Computed values

We ran TM on fluorite-type SnO2 (space group Fm-3m) and found that its mean atomic volume is 11 Å3/atom. As measured, SnO2 (P42/mnm) has a volume of 11.92 Å³/atom (diffraction). When Pt2NbTaSe6Te2 (space group P3m1) ((2+2) SL) is calculated with rVV10, the mean atomic volume is 24 Å3/atom. When AlCsAsH (space group P3m1) is calculated with HSE, the D_calc is 3.940 g/cm³, the ⟨d_NN⟩ is 2.152 Å, the lattice constant a is 4.145 Å, the unit-cell edge length c is 6.680 Å and the average distance d_avg from As to the 3 nearest atoms is 2.506 Å. We ran r²SCAN on YLuCr2O8 (space group Pmma) (2 + 2 superlattice) and found that its D_calc is 5.277 g/cm³, its ⟨d_NN⟩ is 1.801 Å, its lattice constant a is 7.080 Å, its lattice parameter b is 7.078 Å, its unit-cell edge length c is 6.227 Å and its average distance d_avg from Y to the 8 nearest atoms is 2.353 Å. When a free-standing 2D crystal of AlGaSeS (parallel-stacked bilayer, Se on top of Se) is calculated with rVV10, the calculated min. direct gap is 1.647 eV. When Sc2CoNiZn2 (space group Pmma) (1 + 1 superlattice) is calculated with WC (remark: doubtful: it includes the strain energy of another functional's geometry), the E_f is -0.4 eV per atom. We ran r²SCAN on Cu2LaCaGe4 (space group Amm2) and found that its D_calc is 6.305 g/cm³, its ⟨d_NN⟩ is 2.605 Å, its lattice constant a is 4.138 Å, its lattice parameter b is 4.338 Å, its unit-cell edge length c is 17.51 Å and its average distance d_avg from Ge to the 3 nearest atoms is 2.467 Å. We ran PET-OMat-S (machine-learned potential) on Zr4CuAs (space group P4/mcc) and found that its Hill shear modulus is 39.22 GPa, its Young's modulus E in the Hill approximation is 105.3 GPa, its C11 is 171.7 GPa, its C12 is 85.70 GPa, its C13 is 81.64 GPa and its C33 is 162.1 GPa. We ran SCAN on TaSeS (space group R3m) ((1+1) SL) and found that its DOS near E_F (about ±0.4 eV) is 0.476 states/eV per atom. We ran LAK on PdPtNi2Ge2 (space group P21/m) (2 + 2 superlattice) and found that its calculated electronic band gap is 0.0 eV. We ran r²SCAN on Y2Co3RuSi2Ge2 (space group Pmm2) (1 + 1 superlattice) (remark: doubtful) and found that its mean atomic volume is 16 Å3/atom. We ran r²SCAN on AgCuRu2Mg4 (space group P4/mmm) ((3+3) SL) and found that its DOS near E_F (about ±0.4 eV) is 0.458 states/eV per atom. When Al6N3P2As (space group Pm) is calculated with SevenNet-0 (machine-learned potential), the bulk elastic modulus is 100 GPa. We ran HSE on MgZnY2 (space group P4/mmm) and found that its DOS near E_F (about ±0.4 eV) is 0.694 states/eV per atom. When Pt3Fe3Ti2 (space group Pmmm) is calculated with MACE-MPA-0 (machine-learned potential), the Hill shear modulus is 91.60 GPa, the Young's modulus E in the Hill approximation is 238.6 GPa, the ω_max(Γ) of the simulation cell is 254.3 1/cm, the Voigt-Reuss-Hill Poisson ratio ν_VRH is 0.303, the longitudinal wave velocity of the polycrystalline aggregate is 5.063 km s⁻¹ and the transverse acoustic velocity v_T in polycrystalline form is 2.694 km s⁻¹. When Co2Fe2SrBaP4 (space group C222) ((2+2) SL) is calculated with SOGGA, the DOS near E_F (about ±0.4 eV) is 0.524 states/eV per atom. When MgCdZnHgSe4 (space group Pm) (2 + 2 superlattice) is calculated with r²SCAN, the effective mass of electrons is 0.11 m0. When CuIrZr4 (space group P4/mmm) is calculated with HISS, the calculated electronic band gap is 0.0 eV. When VTiB2 (space group Pmc21) ((1+1) SL) is calculated with r²SCAN, the DOS near E_F (about ±0.4 eV) is 0.405 states/eV per atom. When ZrSnS2TeSe (space group Pm) (1 + 1 superlattice) is calculated with vdW-DF2 (remark: doubtful: it includes the strain energy of another functional's geometry), the E_f is -0.8 eV per atom. When Ca2Al2Ga2SnGe (space group Cmm2) (2 + 2 superlattice) is calculated with r²SCAN, the D_calc is 4.580 g/cm³, the ⟨d_NN⟩ is 3.014 Å, the lattice constant a is 8.596 Å, the lattice parameter b is 8.981 Å, the unit-cell edge length c is 8.732 Å and the average distance d_avg from Ga to the 12 nearest atoms is 3.116 Å. When Cu3YAs2 (space group P-3m1) is calculated with SCAN, the DOS near E_F (about ±0.4 eV) is 0.094 states/eV per atom. We ran GGA-PBEsol on CdHgSe2 (space group P-4m2) (1 + 1 superlattice) and found that its mean atomic volume is 29 Å3/atom. We ran SCAN on GaNbZr (space group P4/nmm) and found that its power reflection coefficient at 589 nm is 48.31 %, its RI at 589 nm is 3.103, its k (589 nm) is 2.679, its RI at 193 nm is 1.781 and its k (193 nm) is 1.851. When Pd2Zr2La (space group I4/mmm) is calculated with PET-OMat-S (machine-learned potential), the mean atomic volume is 24 Å3/atom. We ran PET-MAD-S 1.6 (machine-learned potential) on Al2PtIr (space group R-3m) ((2+2) SL) and found that its E_f is -1.0 eV per atom. We ran DFT-LDA on chalcopyrite CuBSe2 and found that its calculated electronic band gap is 1.3 eV. We ran AM05 on TiZrSe4 (space group C2/m) and found that its DOS near E_F (about ±0.4 eV) is 0.281 states/eV per atom. When AlNbZr (space group P4/nmm) is calculated with PET-MAD-S 1.6 (machine-learned potential), the C11 is 107.0 GPa, the C12 is 151.0 GPa, the C13 is 67.01 GPa, the C33 is 213.0 GPa, the C44 is 42.95 GPa and the ω_max(Γ) of the simulation cell is 306.9 1/cm. When SnGeO4 (space group Cmmm) is calculated with DD-RSH-CAM, the median photon energy of the optical transitions is 13.22 eV. When PbIn2ZnSr (space group I4mm) is calculated with PET-OMat-S (machine-learned potential), the mean atomic volume is 29 Å3/atom. When InCuAuNi (space group P42/mmc) is calculated with mBEEF (remark: doubtful: it includes the strain energy of another functional's geometry), the E_f is -0.1 eV per atom.